MgNiCuZn (F-43m), pressurized to 5 GPa by HSE06 → lowest optical-branch frequency at the BZ center (negative for an imaginary mode) 144.8 cm-1
NaCdPO$_4$ (I-4), +3% (100) biaxial strain, out-of-plane dimension fixed by DD-RSH-CAM → theoretical smallest valence-to-conduction band gap at the same k-point 8.158 eV
Ta2AlC MAX phase (P63/mmc), +2.4% biaxial strain in the (10-10) plane by HSE06 → density of states within about 0.2 eV of the Fermi energy 0.278 states/eV per atom, E$_{strained}$ − E$_{unstrained}$ 19.13 meV/atom, ⟨σ$_∥$⟩ (tension positive) 8.901 GPa
RbB2NbO6 (R-3) by DD-r2SCANH → theoretical smallest valence-to-conduction band gap at the same k-point 5.333 eV
Be$_5$Ti (P6/mmm) by PET-OMAD-S (machine-learned potential) → bulk modulus 118 GPa
MgGeO$_3$ (P2$_1$/m), biaxially strained by +2.4% in the (001) plane by rVV10 → mean atomic volume 12.7 Å³ per atom [experimental value: unstrained MgGeO3 (C2/c): volume = 10.88 Å³/atom (293 K, diffraction)]
AlSiP (P3m1), -4.5% biaxial strain in the (0001) plane by r²SCAN → lattice strain perpendicular to the (0001) planes 2.217 %
Cd$_2$GeO$_4$ (I-42m) by PBEsol → formation energy -1.35 eV/atom
NbNi (Cmcm) by PBEsol → mean atomic volume 14.0 Å³ per atom
Li$_2$Pb$_2$Se$_3$ (C2/m) by TM (remark: doubtful: the cell isn't fully relaxed) → formation energy -0.83 eV/atom
Na$_2$AlGaTe$_4$ (I-42m) by WC → formation energy -0.62 eV/atom
TiV$_2$Ga$_3$ (Cmmm), [010] axis strained uniaxially by -2.4% by r²SCAN → a 3.844 Å, cell length b 11.03 Å, c 4.014 Å, ρ$_{calc}$ 7.005 g cm⁻³, mean nearest-neighbor separation 2.630 Å, shortest Ga–neighbor distance in the first coordination shell 2.638 Å
In$_2$Al$_2$N$_3$As (Pm) by PET-OMAD-S (machine-learned potential) → mean atomic volume 15.2 Å³ per atom
Sc$_2$SbSe (R3m) by HSE06 → density of states within about 0.2 eV of the Fermi energy 0.583 states/eV per atom, mean Fermi velocity ⟨v$_F$⟩ 3.412 10⁵ m/s
Al$_4$BNP$_4$ (R3m) by LDA → mean atomic volume 16.1 Å³ per atom
ordered InP$_{0.75}$Sb$_{0.25}$ (Pmm2) by r²SCAN → mean atomic volume 27.9 Å³ per atom